Within DFT-PBEsol, Sc9Al3O2 [P-3m1] is found to have a length of lattice vector a of 6.171 angstrom, a cell length c of 7.565 angstrom, a mass density of 3.445 g/cm^3 and an average nearest-neighbour interatomic distance of 2.372 angstrom.

Within DFT-HSE06, Fe10CoPd [C2/m] (+1% strain applied along the [010] axis) is found to have a calculated VBM–CBM gap of 0.00 eV.

Within rVV10, C6H4Br2S [P21/c] (at 1.5 GPa) is found to have a mean atomic volume of 12.9 Å³ per atom. As measured, C6H4Br2S (P21/c) at ambient pressure has a volume of 14.62 Å³/atom (173 K, diffraction).

Within DFT-r2SCAN, Au2InBi [P4/mmm] (-1.5% uniaxial strain along [100]) is found to have a near-Fermi-level density of states (DOS, window half-width ≈ 0.2 eV) of 0.420 states/eV per atom, a mean Fermi velocity ⟨v_F⟩ of 10.28 10⁵ m/s, a total energy per atom referenced to zero strain of 0.292 meV atom⁻¹ and a tension-positive uniaxial stress of -0.027 GPa.

Cs2RbBiF6 [Fm-3m] was studied in BLYP, where its ΔE_f equals -2.90 eV atom⁻¹.

Li2SnI4 [P1] (P1 atomic arrangement with 38% mixed pairs) was studied in DFT-PBEsol, where its ΔE_f equals -1.06 eV atom⁻¹.

Within DFT-r2SCAN, CaInI3 [R3m] is found to have a C33 of 19.66 GPa, a C44 of 9.68 GPa, a Hill-averaged Poisson ratio of 0.288, a polycrystalline longitudinal sound velocity of 2.496 km/s, a polycrystalline transverse sound velocity of 1.362 km/s and a Θ_D (elastic) of 124.7 K.

Mg3Pd4Pb2 [P-3m1] was studied in DFT-HSE06, where its near-Fermi-level density of states (DOS, window half-width ≈ 0.2 eV) equals 0.241 states/eV per atom.

Within SevenNet-l3i5+D3(BJ) (machine-learned potential), PtHgF6 [R-3] (using the NiHgF6 cell parameters) is found to have a VRH shear modulus G of 13.92 GPa, a Hill Young's modulus E_H of 38.88 GPa, a C11 of 91.86 GPa, a C12 of 59.48 GPa, a C13 of 53.42 GPa and a C33 of 63.55 GPa.

C20H12F2N4O4 [C2/c] (+1% biaxial strain in the (100) plane) was studied in DFT (LDA), where its calculated minimum direct energy gap equals 1.424 eV.

α-indium sesquitelluride was studied in rVV10, where its mean atomic volume equals 37.2 Å³ per atom. In experiments on it, the volume is 35.18 Å³/atom (diffraction).

Ge2STe [Pmc21] was studied in DFT-HSE06, where its calculated VBM–CBM gap equals 0.76 eV.

GaSnO3 [P-31m] was studied in SevenNet-0 (machine-learned potential), where its VRH shear modulus G equals 22.69 GPa, its Hill Young's modulus E_H equals 62.55 GPa, its C11 equals 175.8 GPa, its C12 equals 78.53 GPa, its C13 equals 42.42 GPa and its C33 equals 119.2 GPa.

Within DFT-PBEsol, CsCdH3 [Pm-3m] is found to have a ΔE_f of -0.06 eV atom⁻¹.

Within DFT-PBEsol, AsAlNSb [P3m1] (remark: doubtful: the cell is unstable against strain in DFT) is found to have a C11 of -152.6 GPa, a C12 of 301.0 GPa, a C13 of 50.50 GPa, a C33 of 116.0 GPa and a C44 of 10.45 GPa.

Sc5Ga3 [P63/mcm] was studied in PET-OMAD-S (machine-learned potential), where its mean atomic volume equals 20.3 Å³ per atom.

Within r2SCAN+D3(BJ), CH4N2O [P21212] is found to have an electron effective mass of 0.95 m₀.

RhPt7 [Fm-3m] (using the RhLi7 cell parameters) was studied in GAM, where its near-Fermi-level density of states (DOS, window half-width ≈ 0.2 eV) equals 2.350 states/eV per atom.

TiPt2S3Se3 [R3] was studied in TASK, where its electron effective mass equals 1.90 m₀.

TaNi7 [Fm-3m] (-3% uniaxial strain along [110]) was studied in DFT-r2SCAN, where its near-Fermi-level density of states (DOS, window half-width ≈ 0.2 eV) equals 0.839 states/eV per atom.

Fe2Te [C2/m] was studied in PET-OMat-S (machine-learned potential), where its mean atomic volume equals 16.9 Å³ per atom.

Ca2TeCl2 [P-3m1] was studied in DFT (LDA), where its calculated minimum direct energy gap equals 3.337 eV.

Within PET-OMat-S (machine-learned potential), Al3GaN4 [Pm-3m] is found to have a mean atomic volume of 8.8 Å³ per atom.

Within DFT-HSE06, K3Ag2AuAs2 [P2/c] is found to have a mean atomic volume of 28.4 Å³ per atom.